First-principles data

Crystal & Symmetry & Case & Functional & Result & measured \\
\hline
α-germanium & - & - & HSE06 & calculated lowest direct band-gap energy E$_{dir}$ 0.305 eV & - \\
KCo$_3$F$_7$ & C2/c & - & PBE+U & calculated E$_{CBM}$ − E$_{VBM}$ over the mesh k-points only (may exceed the true E$_g$, taken as 0 if below 0.1 eV) 2.44 eV & - \\
Li$_3$AgCr$_2$F$_{12}$ & P-3 & - & r²SCAN & largest single-site spin moment (m$_{max}$) 2.060 μB & - \\
Sn$_4$S$_2$SeTe & Pm & - & rev-vdW-DF2 & E$_{form}$ -0.46 eV atom⁻¹ & - \\
L12 Ni3Fe & Pm-3m & +1% biaxial strain in the (001) plane & SevenNet-l3i5 (machine-learned potential) & energy relative to the unstrained structure 1.517 meV/atom; average in-plane stress (tensile positive) 2.147 GPa & - \\
bcc molybdenum & - & external pressure of 20 GPa & PBE+rVV10L & V/N 14.7 Å^3/atom & Mo (Im-3m) at ambient pressure: volume 15.59 Å³/atom (diffraction) \\
rubidium hexafluoroplatinate(IV) & P-3m1 & - & PBE & static dielectric constant 7.5 & - \\
Ni3Ta & I4/mmm & on the lattice of Ni3Fe & PBEsol & mean distance to the closest neighbouring atom 2.464 Å; average nearest-neighbor distance at the 12-coordinate Ta site 2.465 Å & - \\
Nb$_2$Mo$_3$ & C2/m & +2% [100] uniaxial strain & optB86b-vdW & mean density of states in a window of roughly ±0.2 eV centred on E$_F$ 0.573 states/eV per atom & - \\
ordered Ge$_{1.5}$Si$_{1.5}$N$_4$ & R3 & under uniaxial strain of +1.5% in the [0001] direction, other dimensions fixed & mBJ & calculated energy gap 3.86 eV & - \\
α-Hg2MoO4 & C2/c & - & rev-vdW-DF2 & hole effective mass (harmonic mean over directions) 0.553 m0 & - \\
titanous chloride & - & ultrathin sheet & PBE & largest single-site spin moment (m$_{max}$) 0.848 μB & - \\